DFT results

HSE06@PBE gives Zn2SSe [P3m1] a calculated lowest direct bandgap of 2.565 eV. PBE predicts that Al2Sc2BN5 [R3m] has a directionally averaged hole effective mass (harmonic mean) of 5.804 m_e. PBEsol gives TaWAl6 intermetallic [P4/mmm] a bulk modulus K of 146 GPa. PBE+D3(BJ) gives β-GaS [P63/mmc] a ΔEf of -0.7 eV/atom. In the lab, it shows a formation enthalpy of -194.1 kJ/mol (298 K). r2SCAN gives platinum monosilicide (PtSi) [P63/mmc] a mean atomic volume of 16 Å3/atom. Experiment gives PtSi (Pnma) a volume of 14.79 Å³/atom (diffraction). revPBE predicts that the barium zinc selenide BaZnSe2 [R-3m] (external pressure of 6 GPa) has a calculated lowest direct bandgap of 1.255 eV. rev-vdW-DF2 gives TiWSe2Te2 [P3m1] a ΔEf of -0.5 eV/atom. optB88-vdW gives KScZr2O6 [P4/mmm] a directionally averaged hole effective mass (harmonic mean) of 1.281 m_e. PBEsol gives hexagonal diamond Si [P63/mmc] (+1% uniaxial strain along [1-100]) a lattice parameter a of 3.852 angstrom, a cell parameter along the c axis of 6.318 angstrom, a D_calc of 2.312 g cm⁻³, an average nearest-neighbour interatomic distance of 2.352 angstrom, a minimum distance from Si to its nearest neighbors of 2.352 angstrom and a d_max from Si to its first coordination shell of 2.367 angstrom. Measurements on unstrained Si (Fd-3m) find a density of 2.33 g/cm³ (bulk). Measurements on unstrained Si (δ-Si, α-La type, P63/mmc) find a = 3.8, c = 6.28 Å (decompressed from β-Si). PBEsol predicts that Ni2Zr2GeSi3 [Pm] has a mean distance between the zirconium site and the 12 closest atoms of 2.901 angstrom. WC predicts that Pt2CoNi2Al5 intermetallic [C2/m] (uniaxially strained by +1.6% along [010]) has a density of states within about 0.2 eV of the Fermi energy of 0.431 states/eV per atom. MACE-MPA-0+D3(BJ) (machine-learned potential) gives YbBaPCl [R3m] a lowest optical-branch frequency at the BZ center (negative for an imaginary mode) of 75.90 cm-1.